With r2SCAN, we obtain for W$_2$Zr$_2$C$_3$ (space group R3m, no. 160) (+1% biaxial strain in the (0001) plane) an atomic volume of 13 Å³ per atom.
Calculations on MnTiBa$_2$O$_6$ (space group P4/mmm, no. 123) with RPBE (remark: not the ground state) yield an atomic volume of 13 Å³ per atom.
Calculations on TiCoPr$_2$O$_6$ (space group Fm$\bar{3}$m, no. 225) with PET-OMat-S (machine-learned potential) yield an atomic volume of 12 Å³ per atom.
With revPBE, we obtain for ordered Ga$_{0.5}$Al$_{0.5}$As (space group P3m1, no. 156) an atomic volume of 24 Å³ per atom.
Calculations on ordered In$_{0.375}$Al$_{0.625}$P (space group Cm, no. 8) with PBEsol yield an atomic volume of 22 Å³ per atom.
With MACE-MPA-0 (machine-learned potential), we obtain for Zn3HgTe4 (space group R3m) an atomic volume of 32 Å³ per atom.
Calculations on NiRu (space group P3m1, no. 156) with MACE-MPA-0 (machine-learned potential) yield an atomic volume of 13 Å³ per atom.
Calculations on Ni$_9$Li$_5$P$_7$ (space group P$\bar{6}$, no. 174) with PBE yield an atomic volume of 12 Å³ per atom.
Calculations on InGaAsSb (space group Pmm2, no. 25) with MACE-MPA-0 (machine-learned potential) yield an atomic volume of 30 Å³ per atom.
With PET-OMAD-S (machine-learned potential), we obtain for rocksalt GeSe an atomic volume of 21 Å³ per atom. Experiment gives GeSe (Pnma) a volume of 22.91 Å³/atom (diffraction).
With PBE, we obtain for HgAu$_5$ (space group P3m1, no. 156) an atomic volume of 19 Å³ per atom.
With PET-OMat-S (machine-learned potential), we obtain for CdSnPbCl₆ (space group P312) an atomic volume of 30 Å³ per atom.
Calculations on ordered Hf$_{0.5}$Zr$_{0.5}$O$_2$ (space group Pc, no. 7) (at 8 GPa) with r2SCAN yield an atomic volume of 11 Å³ per atom.
With PBE, we obtain for ordered PdSi$_{0.25}$Ge$_{0.75}$ (space group I4mm, no. 107) an atomic volume of 16 Å³ per atom.
With r2SCAN, we obtain for AlTlF$_4$ (space group I4/mcm, no. 140) an atomic volume of 14 Å³ per atom. As measured, AlTlF4 (I4/mcm) has a volume of 14.11 Å³/atom (diffraction).
Calculations on Ga$_4$TeSe$_2$S (space group P3m1, no. 156) with LDA yield an atomic volume of 24 Å³ per atom.
With LDA, we obtain for Al$_2$S$_3$ (space group P$\bar{3}$m1, no. 164) an atomic volume of 18 Å³ per atom.
With r2SCAN, we obtain for In$_4$P$_2$AsSb (space group Pm, no. 6) (-0.75% uniaxial strain along [001]) an atomic volume of 29 Å³ per atom.
Calculations on ordered Sn$_{0.2}$Si$_{0.8}$ (space group R3m, no. 160) with PBEsol yield an atomic volume of 23 Å³ per atom.
With vdW-DF-C09, we obtain for FeLiN (space group P6$_3$mc, no. 186) an atomic volume of 10 Å³ per atom.
With PBEsol, we obtain for ordered HgSe$_{0.75}$S$_{0.25}$ (space group P$\bar{4}$3m, no. 215) (+2.4% biaxial strain in the (001) plane) an atomic volume of 28 Å³ per atom.
Calculations on SnSeTe (space group P3m1, no. 156) (-0.75% uniaxial strain along [1-100]) with PBE+D3(BJ) yield an atomic volume of 27 Å³ per atom.
Calculations on NbRb$_3$Se$_4$ (space group I$\bar{4}$2m, no. 121) (at 1.5 GPa) with PET-OMat-S (machine-learned potential) yield an atomic volume of 43 Å³ per atom.
With PBE, we obtain for TaNbC (space group P3m1, no. 156) an atomic volume of 14 Å³ per atom.
Calculations on CoMnAs2 (space group Pmn21) with PBE yield an atomic volume of 14 Å³ per atom.
Calculations on AlInGa6Sb8 (space group F-43m) with PBE yield an atomic volume of 31 Å³ per atom.
With PBE+D3(BJ), we obtain for VNa$_2$F$_6$ (space group P$\bar{3}$m1, no. 164) an atomic volume of 12 Å³ per atom.
Calculations on GaSb (-0.8% uniaxial strain along [001]) with r2SCAN yield an atomic volume of 29 Å³ per atom.
Calculations on BiSn (space group Fm$\bar{3}$m, no. 225) with SCAN yield an atomic volume of 31 Å³ per atom.
Calculations on Ru$_5$Si$_3$ (space group Pbam, no. 55) (-2.4% uniaxial strain along [001]) with LDA yield an atomic volume of 13 Å³ per atom.
With PBE, we obtain for ordered W$_{0.5}$Mo$_{0.5}$N (space group P3m1, no. 156) an atomic volume of 10 Å³ per atom.
With PBE, we obtain for ReNbSi (space group P$\bar{6}$2m, no. 189) an atomic volume of 15 Å³ per atom.